Computed values

Ba$_3$SrNb$_2$O$_9$ (P6$_3$/mmc, #194), at 4 GPa by DFT-PBE => lattice constant a 5.992 Å, lattice parameter c 15.70 Å, density ρ 5.642 g/cm³, average nearest-neighbor distance 2.156 Å, shortest bond length from Ba to its first coordination sphere 2.748 Å, longest Ba–neighbour distance in the first coordination sphere 3.016 Å; vs experiment: Ba3SrNb2O9 (P63/mmc) at ambient pressure: a = 6.064, c = 15.38 Å (diffraction)
cadmium antimonide (Pmmm, #47) by DFT (r2SCAN) => D(E) averaged from about 0.2 eV below to about 0.2 eV above E$_F$ 0.498 states/eV per atom, average band velocity magnitude at E$_F$ 12.09 10⁵ m/s
InAlSe$_3$ (Cm, #8) by revPBE+D3(BJ) => direction-averaged hole mass m$_h$ (harmonic mean) 0.825 m0
Fe4Co5Ni (P4/mmm), +3% uniaxial strain along [100], other dimensions held by DFT-PBEsol => theoretical energy band gap 0.00 eV
Mn$_2$SSe (P4mm, #99), +1.5% biaxial strain parallel to (001) by rVV10 => lattice constant a 4.033 Å, lattice parameter c 5.212 Å, density ρ 4.327 g/cm³, average nearest-neighbor distance 2.401 Å, shortest bond length from Se to its first coordination sphere 2.499 Å, longest Se–neighbour distance in the first coordination sphere 2.499 Å
YPbPS (P4/mmm, #123), +2.4% biaxial strain parallel to (001) by SevenNet-0 (machine-learned potential) => strain-induced change in total energy 15.00 meV atom⁻¹, average in-plane normal stress (+ tensile, − compressive) 3.873 GPa
MgZnGeO$_4$ (I2$_1$2$_1$2$_1$, #24), uniaxial [010] strain of +2.4%, laterally clamped by HSE06@PBE => theoretical smallest direct gap 4.143 eV
tetradymite-type Sb2SeTe2 (R-3m), +3% biaxial strain in the (0001) plane, other dimensions held by DFT (LDA) => theoretical energy band gap 0.00 eV; vs experiment: unstrained Sb2SeTe2 (R-3m): band gap = 0.34 eV (296 K, optical transmission)
HfTaCN (P3m1, #156) by PET-OMat-S (machine-learned potential) => E$_{form}$ -0.78 eV atom⁻¹
Ni2GeSi (P21) by DFT-PBEsol => D(E) averaged from about 0.2 eV below to about 0.2 eV above E$_F$ 0.366 states/eV per atom
In$_4$PAs$_3$ (Amm2, #38) by PET-MAD-S 1.6 (machine-learned potential) => cell volume per atom 27.7 Å^3/atom
TiMo (Cmmm, #65), at 12 GPa by EAM (force field) (remark: doubtful: it relaxed to a cell whose proportions differ from the given one's by over 8%) => cell volume per atom 15.5 Å^3/atom